When unstrained ScNbO4 (monoclinic wolframite-type, P2/c) is measured, the band gap is 4.8 eV (powder, UV-vis diffuse reflectance). scandium niobate (ScNbO4) (Cmmm) ([100]–[001] shear strain: +1.2%) was studied in HSEsol, where its theoretical band gap E_g equals 3.50 eV.